DFT results

Q: What does HSE06 give for BaAl2O(BO3)2 (R32)?
A: The calculated min. direct gap is 6.43 eV.
When BaAl2O(BO3)2 (R32) is measured, the optical gap is 6.19 eV.

Task: estimate the HSE06 result for sodalite-type Sr4Al6O12Te.
Answer: calculated min. direct gap 3.76 eV

Q: What does HSE06 give for MgSiAsP (No. 24)?
A: The calculated min. direct gap is 1.85 eV.

Task: estimate the HSE06 result for Na2O2 (P-62m).
Answer: calculated min. direct gap 4.41 eV